Simulation summary

crystal & symmetry & case & theory & theoretical bandgap energy [eV] & experiment \\
\hline
cubic BaZrO$_3$ & Pm-3m & at the r²SCAN equilibrium geometry & r2SCAN with spin-orbit coupling & 3.70 & band gap 5.3 eV (cubic perovskite) \\
CaPtO$_3$ & Cmcm & - & PBE0 & 3.94 & - \\
Sr3Cu2Sc2O5S2 & I4/mmm & on the r2SCAN structure & r2SCANh & 3.02 & band gap 3.11 eV (powder, diffuse reflectance) \\
Sn2P2Se6 & P21/c & on the r2SCAN+rVV10 structure & GLLB-SC & 2.03 & band gap 1.73 eV (single crystal) \\
scheelite-type SrMoO4 & I41/a & - & HSEsol & 5.39 & - \\
Tl$_3$TaS$_4$ & I-43m & - & vdW-DF-cx & 2.45 & band gap 2.7 eV (optical absorption edge) \\
α-P4S3 & Pnma & - & r2SCAN0 & 4.50 & - \\
dolomite CaMg(CO$_3$)$_2$ & R-3 & - & optB88-vdW & 5.11 & - \\
jalpaite (Ag$_3$CuS$_2$) & - & - & vdW-DF-cx & 0.00 & band gap 1.05 eV (room-temperature tetragonal, powder, 300 K, diffuse reflectance) \\
LiBaB$_9$O$_{15}$ & R-3c & at the r²SCAN equilibrium geometry & G0W0@r2SCAN & 8.99 & - \\
NaB$_3$O$_5$ & P2$_1$/c & - & r2SCAN+D4 & 6.01 & - \\
3R-ZrCl$_2$ & R3m & - & r2SCAN0 & 2.20 & - \\
Pb7Bi4Se13 & C2/m & - & PBE0 & 1.63 & band gap 0.29 eV (monoclinic) \\
La$_3$LuSe$_6$ & Pnnm & - & PBE0 & 1.72 & band gap 1.26 eV (powder, diffuse reflectance) \\
CoP$_2$ & P2$_1$/c & at the r²SCAN equilibrium geometry & r2SCAN with spin-orbit coupling & 0.56 & band gap 0.34 eV (powder, temperature dependence of resistivity) \\
Pb$_2$O$_3$ & P2$_1$/c & at the r²SCAN equilibrium geometry & PBE0 & 2.68 & - \\